According to N12-SX, B20 ruthenium monosilicide (ε_[110] = +2.4%, uniaxial) has a theoretical smallest valence-to-conduction band gap at the same k-point of 0.898 eV. When unstrained RuSi (P213) is measured, the band gap is 0.26 eV (electrical transport).

At the r2SCAN+SOC level, Fr4HgP2 in R-3m shows a V/N of 47 Å³/atom.

At the MACE-MPA-0 (machine-learned potential) level, CdTa$_{2}$O$_{6}$ (cadmium metatantalate) in P4$_{2}$/mnm shows a G$_{VRH}$ of 71.87 GPa, a VRH-averaged elastic modulus E of 190.3 GPa, a stiffness matrix element C11 of 236.9 GPa, a stiffness matrix element C12 of 148.2 GPa, a stiffness matrix element C13 of 130.8 GPa and a stiffness matrix element C33 of 341.4 GPa.

At the PBEsol level, GaCo$_{4}$Sc$_{5}$ in P4/mmm shows a heat of formation of -0.4 eV atom⁻¹.